Q: What does MACE-MPA-0 (machine-learned potential) give for Ba2LiScO4 in P4/mmm (-0.5% biaxial strain in the (001) plane)?
A: The V/N is 18 Å³/atom.

Q: What does PBEsol give for HfMoN2 in P-3m1?
A: The V/N is 11 Å³/atom.

Q: What does PET-OMat-S (machine-learned potential) give for cubic barium plumbate?
A: The V/N is 16 Å³/atom.
Measurements on BaPbO3 (C2/m) find a volume of 15.47 Å³/atom (diffraction).

Task: estimate the PBEsol result for BaGe₂O₅ (barium digermanate) in P1̄, No. 2.
Answer: V/N 12 Å³/atom

Task: estimate the PBE+U result for Co2ZrO5 in Cmcm.
Answer: V/N 12 Å³/atom

Q: What does PET-OMAD-S (machine-learned potential) give for In₃Sb in Fm3̄m, No. 225?
A: The V/N is 26 Å³/atom.

Task: estimate the PBE+D3(BJ) result for kochkarite (Bi₄PbTe₇).
Answer: V/N 34 Å³/atom

Task: estimate the PBEsol result for Al₂N₃Ti in Cmcm, No. 63.
Answer: V/N 10 Å³/atom

Task: estimate the PET-MAD-S 1.6 (machine-learned potential) result for InN₃ScY in C2/m, No. 12 (at a pressure of 12 GPa).
Answer: V/N 12 Å³/atom

Task: estimate the PBE result for cubic lanthanum aluminum oxide in Pm3̄m, No. 221.
Answer: V/N 11 Å³/atom
In the lab, it shows a volume of 11.11 Å³/atom (diffraction).

Q: What does LDA give for ε-iron monosilicide in P2₁3, No. 198 (at a pressure of 6 GPa)?
A: The V/N is 10 Å³/atom.

Task: estimate the MACE-MPA-0+D3(BJ) (machine-learned potential) result for HfGe2SiO8 in Cmmm (+3.6% uniaxial strain along [010]).
Answer: V/N 10 Å³/atom

Task: estimate the SevenNet-0 (machine-learned potential) result for ordered ScIn₀.₅Ga₀.₅O₃ in P3̄m1, No. 164 ((0001)-plane biaxial strain: -2%).
Answer: V/N 12 Å³/atom

Task: estimate the SevenNet-l3i5+D3(BJ) (machine-learned potential) result for Li₈PbO₆ (octalithium plumbate) in R3̄, No. 148.
Answer: V/N 9 Å³/atom
Experimentally, it has a volume of 9.24 Å³/atom (diffraction).

Task: estimate the MACE-MPA-0+D3(BJ) (machine-learned potential) result for CaO (calcia).
Answer: V/N 14 Å³/atom
In the lab, it shows a volume of 13.92 Å³/atom (300 K, diffraction).

Q: What does PBE give for AsO₁₀P₄Ta in Pc, No. 7?
A: The V/N is 15 Å³/atom.